Task: estimate the optB88-vdW result for C2PSnTa4 (P-6m2).
Answer: formation energy per atom -0.59 eV/atom

Task: estimate the r2SCAN+SOC result for BaMgPdSr (R3m) (remark: doubtful).
Answer: average Fermi velocity 3.148 10⁵ m/s

Task: estimate the GGA-PBEsol result for B2CaCo3 (P6/mmm).
Answer: bulk resistivity at room temperature 12.0 μΩ cm

Q: What does vdW-DF-cx give for AuLuPtRh (Pmmm) (in the unit cell of ScRhPtAu)?
A: The N(E) within ~0.2 eV of EF is 0.744 states/eV per atom and the average Fermi velocity is 3.482 10⁵ m/s.

Q: What does MACE-MPA-0 (machine-learned potential) give for In2P4SnZn (I-42m)?
A: The C44 is 39.33 GPa, the Poisson's ratio (Voigt–Reuss–Hill average) is 0.313, the longitudinal sound speed in the polycrystalline material is 4.897 km s⁻¹, the speed of sound (shear waves, polycrystal) is 2.556 km s⁻¹ and the θD from the mean sound velocity is 291.0 K.

Task: estimate the rVV10 result for AlCCl4CuO (P-1) (+1% uniaxial strain parallel to [100]).
Answer: average volume per atom 23.0 Å^3/atom
As measured, unstrained AlCCl4CuO (P-1) has a volume of 24.41 Å³/atom (298 K, diffraction).

Task: estimate the LAK result for Co2IrSi3 (P4/mmm) (remark: doubtful: it includes the strain energy of another functional's geometry).
Answer: formation energy per atom -0.10 eV/atom

Task: estimate the r2SCAN+SOC result for MgRhAgGa (F-43m).
Answer: average volume per atom 15.2 Å^3/atom

Task: estimate the HSE result for ordered AlSb0.25As0.75 (Pm-3m) (remark: doubtful: the cell and its end members may not have kept one structure).
Answer: mixing energy relative to AlAs and AlSb in the Fm-3m structure 56.09 meV/atom

Task: estimate the GGA-PBEsol result for Mn2Si2Y (I4/mmm) (remark: without LO-TO splitting).
Answer: highest Γ-point phonon frequency 403 1/cm

Task: estimate the r²SCAN result for AgCa2IO6 (R3) (+1.5% uniaxial strain parallel to [1-100]) (remark: doubtful: this method may have relaxed the cell to another structure than the given one).
Answer: computed E_gap 1.71 eV

Task: estimate the LDA result for Cd2O4Zr (Pbam).
Answer: effective mass of electrons 0.25 m_0

Q: What does HSE give for AgB2CuS4 (I-4) (under biaxial strain of -1.2% in the (100) plane)?
A: The cell length c is 8.691 Å, the mass per unit volume is 4.441 g/cm^3, the mean nearest-neighbour distance is 2.052 Å, the min. S–1NN distance is 1.926 Å, the distance from sulfur to the furthest atom in its first coordination sphere is 1.954 Å and the relative change in the (100) interplanar spacing is 1.235 %.

Q: What does GGA-PBEsol give for Cd2HgSe4Zn (R3m) (remark: doubtful)?
A: The κl,avg (300 K) is 1.741 W m⁻¹ K⁻¹, the κL,c(300 K) is 1.036 W m⁻¹ K⁻¹ and the lattice thermal conductivity (κxx + κyy + κzz)/3 at 300 K with one isotope per element is 1.765 W m⁻¹ K⁻¹.

Q: What does HSE give for AuCuHgS4Sn (I-4)?
A: The average volume per atom is 22.8 Å^3/atom.

Q: What does GGA-PBEsol give for AgSbSn (F-43m)?
A: The average volume per atom is 25.5 Å^3/atom.

Task: estimate the PET-OMat-S (machine-learned potential) result for indium(I) selenide (C2/m) (remark: without LO-TO splitting).
Answer: highest Γ-point phonon frequency 116 1/cm

Q: What does r2SCAN+SOC give for CGaTa3 (Cmcm)?
A: The N(E) within ~0.2 eV of EF is 0.327 states/eV per atom.

Q: What does GGA-PBEsol give for Ba4Br4IP (Cm)?
A: The Hill-averaged shear modulus GH is 9.79 GPa, the Hill-averaged Young's modulus is 24.30 GPa, the Γ-point frequency of the computational cell's topmost phonon branch is 197.4 1/cm, the Poisson's ratio (Voigt–Reuss–Hill average) is 0.241, the longitudinal sound speed in the polycrystalline material is 2.577 km s⁻¹ and the speed of sound (shear waves, polycrystal) is 1.506 km s⁻¹.

Task: estimate the LDA result for NbSi2Ti2 (P4/mbm).
Answer: average volume per atom 14.7 Å^3/atom

Task: estimate the PET-OMAD-S (machine-learned potential) result for C3Nb4Ta2 (P-3m1).
Answer: C44 52.26 GPa, Poisson's ratio (Voigt–Reuss–Hill average) 0.331, longitudinal sound speed in the polycrystalline material 5.433 km s⁻¹, speed of sound (shear waves, polycrystal) 2.732 km s⁻¹ and θD from the mean sound velocity 380.7 K

Q: What does GGA-PBEsol give for Ba3Y (Pmm2) (remark: doubtful)?
A: The average Fermi velocity is 2.056 10⁵ m/s.

Q: What does HSE12+SOC give for AsCuSiTe (R3m)?
A: The N(E) within ~0.2 eV of EF is 0.115 states/eV per atom.

Task: estimate the SCAN+rVV10 result for K2Li2Te4Ti (C222).
Answer: average volume per atom 32.4 Å^3/atom